- MgZnSi2As4 [Ama2]: DFT (PBEsol) volume 22.7 Å³ per atom
- CaTi2O4 [Cmcm]: BEEF-vdW volume 11.1 Å³ per atom; vs measured: volume 10.87 Å³/atom (diffraction)
- LuFeO3 orthoferrite: SevenNet-0 (machine-learned potential) volume 11.2 Å³ per atom; vs measured: volume 10.94 Å³/atom (diffraction)
- V3WRh8 [C2/m]: PET-MAD-S 1.6 (machine-learned potential) volume 13.8 Å³ per atom
- Ba2Pb4HfO8 [I4/mmm]: HSE06 hybrid DFT volume 18.8 Å³ per atom
- Ag2CuNTe4 [P-421m]: vdW-DF3-opt1 volume 25.4 Å³ per atom
- CrMnIrSi [F-43m]: SevenNet-0 (machine-learned potential) volume 12.8 Å³ per atom
- Sc4Pt2CuCd [C2/m]: HSE06 hybrid DFT volume 18.5 Å³ per atom
- LaSmN2 [P4/mmm]: r2SCAN meta-GGA volume 17.4 Å³ per atom
- Ti4AuAg [P4/mmm]: r2SCAN meta-GGA volume 17.0 Å³ per atom
- CoFe [Pm-3m]: MEAM (force field) volume 11.7 Å³ per atom; vs measured: volume 11.66 Å³/atom (diffraction)
- orthorhombic CaNbO3: MACE-MPA-0 (machine-learned potential) volume 12.6 Å³ per atom
- CuBSSe [I212121]: DFT (PBEsol) volume 15.1 Å³ per atom
- FeIr3Zn2 [Cmmm]: DFT (PBEsol) volume 13.3 Å³ per atom
- KTlSe3 [Cmc21]: r2SCAN meta-GGA volume 30.3 Å³ per atom
- InSeO3F [P21/m]: DFT (PBEsol) volume 14.9 Å³ per atom
- K4Ag2Au2Se3S [Imm2]: HSE06 hybrid DFT volume 27.3 Å³ per atom
- Ti6N2O [P-31m]: r2SCAN+D3(BJ)-ATM volume 12.1 Å³ per atom
- Sr2ZnNBi [P21/m]: HSE06 hybrid DFT volume 26.0 Å³ per atom
- HgZn4SeTe4 [Cm]: r2SCAN+rVV10 volume 28.0 Å³ per atom
- LaScIn [P4/nmm]: PBEsol+SOC volume 28.7 Å³ per atom
- Sc7Sn2Te2 [Imm2]: DFT (PBEsol) volume 23.4 Å³ per atom
- CaMg3CuSe5 [Imm2]: PET-MAD-S 1.6 (machine-learned potential) volume 21.0 Å³ per atom
- ZrTaNi4Si4 [Cmmm]: r2SCAN meta-GGA volume 13.1 Å³ per atom